{"compound": "Mo₃N₄W", "space_group": "P6̄m2", "method": "revPBE", "remark": "doubtful: it includes the strain energy of another functional's geometry", "E_form [eV per atom]": -0.22}
{"compound": "GeSi₇", "space_group": "P4̄3m", "method": "r2SCAN", "calculated energy band gap [eV]": 0.59}
{"compound": "Al₂AsP", "space_group": "Cm", "system": "+1.6% biaxial strain parallel to (001)", "method": "PBE", "V/N [Å3/atom]": 22.7}
{"compound": "AgLaO₃", "space_group": "Pm3̄m", "method": "LAK", "remark": "doubtful: it includes the strain energy of another functional's geometry", "E_form [eV per atom]": -1.76}
{"compound": "Pt₃Se₅Te", "space_group": "P3m1", "method": "PBE+D3(BJ)", "V/N [Å3/atom]": 20.4}
{"compound": "N₂O₃Zr₃", "space_group": "Cmcm", "method": "PBEsol", "a-axis length [angstrom]": 4.034, "unit-cell parameter b [angstrom]": 10.60, "unit-cell parameter c [angstrom]": 10.59, "mass per unit volume [g cm⁻³]": 5.132, "mean nearest-neighbour distance [angstrom]": 2.099}
{"compound": "Cu", "method": "RPBE", "D(E) averaged from about 0.2 eV below to about 0.2 eV above EF [states/eV per atom]": 0.314, "average Fermi velocity [10⁵ m/s]": 10.68}
{"compound": "OZn", "expt.": "C44 42.5 GPa (hexagonal, single crystal, 293 K)", "method": "MACE-MPA-0 (machine-learned potential)", "C44 [GPa]": 35.12}
{"compound": "Na₃S₄Ta", "space_group": "P4̄3m", "method": "PBEsol", "average high-frequency dielectric constant": 2.320, "static refractive index n(0) averaged over directions": 1.523, "birefringence (ne − no)": 0.000}
{"compound": "Cl₃K₅Te", "space_group": "P6̄2m", "method": "PET-OMAD-S (machine-learned potential)", "remark": "without LO-TO splitting", "highest phonon wavenumber at q = 0 (without LO–TO splitting) [cm⁻¹]": 189}
{"compound": "GeSiO4", "space_group": "Cmmm", "method": "HSE06", "calculated energy band gap [eV]": 4.68}
{"compound": "Pd", "system": "under an applied pressure of 10 GPa", "expt.": "Pd (Fm-3m) at ambient pressure: plasma energy 6.5 eV (crystalline, Drude range up to 0.16 eV, damping 0.16 eV, optical)", "method": "PBEsol", "D(E) averaged from about 0.2 eV below to about 0.2 eV above EF [states/eV per atom]": 2.134, "average Fermi velocity [10⁵ m/s]": 2.974, "Drude plasma energy ħω_p averaged over directions [eV]": 7.477, "ρ0λ averaged over transport directions [10⁻¹⁶ Ω m²]": 4.073}
{"compound": "AlAs₂Ga₂P", "space_group": "C2", "method": "PBEsol", "electron band mass [m_e]": 0.09}
{"compound": "AgH4SbO4", "space_group": "P2/m", "system": "on the lattice of AgH4AsO4", "method": "PBE+D3(BJ)", "calculated energy band gap [eV]": 1.11}
{"compound": "TiMoC", "space_group": "P31m", "method": "PET-MAD-S 1.6 (machine-learned potential)", "lowest Γ-point phonon frequency excluding acoustic modes (imaginary reported as negative) [cm⁻¹]": 128.2}
{"compound": "Pb2ZrSnO6", "space_group": "P4mm", "system": "-2.4% uniaxial strain along [001]", "method": "PET-OMAD-S (machine-learned potential)", "energy relative to the unstrained structure [meV atom⁻¹]": 4.846, "σ (uniaxial, tension positive) [GPa]": -4.880}
{"compound": "Co₂IrNi", "space_group": "P3m1", "method": "PBE", "magnetic moment [μB per atom]": 1.11}
{"compound": "Mo₂Se₃Te", "space_group": "P3m1", "system": "+1.6% biaxial strain parallel to (0001)", "method": "rev-vdW-DF2", "electron band mass [m_e]": 0.70}
{"compound": "MoNbS₂Se₂", "space_group": "P6̄m2", "system": "keeping the MoReS₂Se₂ lattice", "method": "PBE", "D(E) averaged from about 0.2 eV below to about 0.2 eV above EF [states/eV per atom]": 0.649}
{"compound": "zinc blende CSn", "method": "PET-OMAD-S (machine-learned potential)", "E_form [eV per atom]": 0.76}
{"compound": "FePd4", "space_group": "R-3m", "method": "EAM (force field)", "C44 [GPa]": 45.51, "Poisson's ratio (Voigt–Reuss–Hill average)": 0.370, "longitudinal sound speed in the polycrystalline material [km/s]": 4.787, "S-wave velocity of the polycrystalline material [km/s]": 2.176, "elastic Debye temperature θD [K]": 301.7}
{"compound": "AlP₄Y₃", "space_group": "Pm3̄m", "method": "PET-MAD-S 1.6 (machine-learned potential)", "E_form [eV per atom]": -1.38}
{"compound": "Al₂Ga₁₀V₉", "space_group": "C2/m", "method": "PBE", "magnetic moment [μB per atom]": 0.00}
{"compound": "half-Heusler BiPdY", "space_group": "F4̄3m", "system": "+1% strain applied along the [110] axis", "expt.": "unstrained BiPdY (F-43m): band gap 0.1 eV (4.6 K, scanning tunnelling spectroscopy)", "method": "r2SCAN", "remark": "doubtful: the gap is so narrow that the bands may be crossed or inverted", "calculated lowest direct bandgap [eV]": 0.082}
{"compound": "BaTiO2S", "space_group": "P4/mmm", "method": "PBEsol", "K0 [GPa]": 125}
{"compound": "Li₈OS₃", "space_group": "Pm3̄m", "method": "r2SCAN", "V/N [Å3/atom]": 13.4}
{"compound": "Ge₃Si₅", "space_group": "Cm", "system": "-1.5% strain applied along the [100] axis", "method": "GFN1-xTB (tight binding)", "lowest Γ-point phonon frequency excluding acoustic modes (imaginary reported as negative) [cm⁻¹]": 66.60}
{"compound": "InMg₁₀Tl", "space_group": "C2", "system": "-2.4% biaxial strain parallel to (001)", "method": "revTPSS", "D(E) averaged from about 0.4 eV below to about 0.4 eV above EF [states/eV per atom]": 0.387}
{"compound": "TaInAs", "space_group": "C2", "method": "PBEsol", "mean nearest-neighbour distance [angstrom]": 2.663, "a-axis length [angstrom]": 4.906, "unit-cell parameter c [angstrom]": 6.883, "β angle of the conventional unit cell [°]": 90.06, "mean distance d_avg of the 10 nearest atoms from the In site [angstrom]": 3.015}
{"compound": "InTe₂", "space_group": "P3̄m1", "system": "+1% biaxial strain parallel to (001)", "method": "PBE", "ε⊥ (normal to the (001) plane) [%]": -1.140}
{"compound": "La2LuAlO6", "space_group": "R3", "method": "r2SCAN", "calculated energy band gap [eV]": 4.58}
{"compound": "NbO₈Ti₃", "space_group": "C2/m", "system": "+2.4% strain applied along the [100] axis", "method": "PBE", "magnetic moment [μB per atom]": 0.04}